Calculated properties

KV₂Mo₂O₁₂As in P2₁2₁2₁, orthorhombic
functional: r²SCAN+rVV10
shear modulus: 31 GPa
Young's modulus: 66 GPa

HfMgSe₃ in R3̄, rhombohedral
functional: DFT-HSE06
theoretical band gap: 2.0 eV

ZnK₂Se₂ in Ibam, orthorhombic, (110) face
functional: r²SCAN+rVV10
surface energy: 0.3 J/m2

WTa₂N₅ in C2/m, monoclinic
functional: DFT-r2SCAN
formation energy: -1.0 eV/atom

Bi₂S₄O₁₁ in Cc, monoclinic
functional: DFT-r2SCAN
hole self-trapping energy: 1.22 eV
depth of the self-trapped hole's level: 2.57 eV

V₅Sn₆La₆S₂₂ in P1̄, triclinic
functional: r²SCAN+rVV10
volume: 22 Å³/atom

Al₂Tl₂Hf₈N₅ in P3̄m1, trigonal
functional: DFT-r2SCAN
volume: 16 Å³/atom

WHoO₄Br in P1̄, triclinic, (001) face
functional: DFT-r2SCAN
remark: 4f levels left out
ionization potential: 7.6 eV

CsVN2 in Fd-3m
functional: r²SCAN+rVV10
volume: 18 Å³/atom

LaBaSbO in P4/nmm, tetragonal
functional: DFT-HSE06
theoretical band gap: 0.6 eV

bismuth copper oxytelluride in P4/nmm, tetragonal, (100) face
functional: DFT-r2SCAN
surface energy: 0.4 J/m2

TaO₅As in C2/c, monoclinic
functional: DFT-r2SCAN
theoretical band gap: 4.2 eV

Al₂LaSrO₅F in Cmcm, orthorhombic
functional: DFT-r2SCAN
theoretical band gap: 4.2 eV

ReNb₇Ta₇IrO₄₀ in Cm, monoclinic
functional: r²SCANh
formation energy: -2.7 eV/atom

palladium dioxide in Pa3̄, cubic
functional: DFT-r2SCAN
bulk modulus: 242 GPa

LiTa3Os4 in I41/amd, (212) surface
functional: DFT-r2SCAN
surface energy: 3.3 J/m2

Cu₂Ni₃Y in P6/mmm, hexagonal, (112̄2) face, NSP calculation
functional: DFT-r2SCAN
surface energy: 2.0 J/m2

Ir₄CsSi₄ in Cmmm, orthorhombic
functional: DFT-r2SCAN
density: 6.85 g/cm³
cohesive energy: 5.62 eV/atom
states at Fermi level: 0.439 per eV per atom

rubidium metaborate in R3̄c, rhombohedral
functional: DFT-r2SCAN
volume: 16 Å³/atom
experiment: volume 16.12 Å³/atom (293 K, diffraction)

NiTh in Cmcm, orthorhombic
functional: DFT-r2SCAN
volume: 22 Å³/atom
experiment: NiTh (Pnma): volume 21.61 Å³/atom (diffraction)

HgBaTe₂ in I4/mcm, tetragonal
functional: r²SCAN+rVV10
density: 7.46 g/cm³
energy above competing phases: 20 meV/atom
cohesive energy: 3.12 eV/atom

AlCd₂KO₄ in I4̄2m, tetragonal
functional: DFT-HSE06
theoretical band gap: 2.7 eV

Hg₃Na₁₆Te₈ in R3̄m, rhombohedral, (0001) face
functional: r²SCAN+rVV10
surface energy: 0.3 J/m2

HfSc₂MgTe₆ in P3̄1c, trigonal
functional: G0W0 with spin-orbit coupling
theoretical band gap: 0.9 eV

Bi₂PbO₄ in R3̄m, rhombohedral
functional: DFT-HSE06
theoretical least direct gap: 3.17 eV

Gd₃Sb₅O₁₂ in I4̄3m, cubic
functional: DFT-r2SCAN
formation energy: -2.4 eV/atom

Ni₂ThSi₂C in I4/mmm, tetragonal
functional: DFT-r2SCAN
volume: 14 Å³/atom

TaMgLaPbO₆ in R3, rhombohedral
functional: an optimally tuned hybrid (PBE-based, with a spin-orbit correction)
theoretical excess of the least direct gap over the band gap, by the optimally tuned hybrid: 0.06 eV

tantalum pentoxide in Fm3̄m, cubic
functional: DFT-HSE06
magnetic moment: 0.0 μB/atom

LaCa₃H₉ in Cm, monoclinic, neutral lanthanum vacancy defect
functional: DFT-r2SCAN
change of the net moment by a vacancy: 0.00 μB

BaPdSe in I4/mmm
functional: DFT-r2SCAN
formation energy: -1.2 eV/atom

BaZnO2 in P3121, element: O, temperature: 1200, vacancies: 2
functional: PET-MAD corrected by r²SCAN+U, by classical dynamics
log10 of O's tracer diffusion coefficient (or its upper limit) at 1200 K with 2% of its sites empty, in dynamics under a potential corrected by DFT: -7.47 cm²/s
log ionic conductivity of O (or its upper limit) at 1200 K with 2% of its sites empty: -2.30 log₁₀ of S/cm
activation energy of O's diffusion with 2% of its sites empty, in dynamics under a potential corrected by DFT: 0.90 eV